Within r2SCAN, Ca7PbTi16O40 (Fmm2) is found to have an electronic permittivity by r2SCAN of 4.08.
Within r2SCAN, SeTe$_{3}$Zn$_{4}$ (P$\bar{4}$3m) is found to have an electronic permittivity by r2SCAN of 7.53.
BaNd$_{2}$O$_{5}$Zn (I4/mcm) was studied in r2SCAN, where its electronic permittivity by r2SCAN equals 4.44.
CuK$_{2}$Se$_{4}$V (Fddd) was studied in r2SCAN, where its electronic permittivity by r2SCAN equals 5.44.
Within r2SCAN, Al$_{14}$Ca$_{11}$O$_{32}$ (C2) is found to have an electronic permittivity by r2SCAN of 2.55.
CaCdHf2O6 (R3) was studied in r2SCAN, where its electronic permittivity by r2SCAN equals 3.99.
Within r2SCAN, C2N2 (Pbca) is found to have an electronic permittivity by r2SCAN of 2.35.
Within r2SCAN, davemaoite (calcium metasilicate) (Pm$\bar{3}$m) is found to have an electronic permittivity by r2SCAN of 3.55.
Within r2SCAN, S$_{3}$TeZn$_{4}$ (P$\bar{4}$3m) is found to have an electronic permittivity by r2SCAN of 6.08.
Within r2SCAN, Ga$_{2}$O$_{5}$Sr$_{2}$ (Pbca) is found to have an electronic permittivity by r2SCAN of 3.35.
Within r2SCAN, wulfenite (lead(II) molybdate) (I4$_{1}$/a) is found to have an electronic permittivity by r2SCAN of 4.91.
β-SnSe (Cmcm) was studied in r2SCAN, where its electronic permittivity by r2SCAN equals 21.94. When SnSe (Pnma) is measured, the electronic permittivity is 18 (single crystal, along b, 295 K, far-infrared reflectance).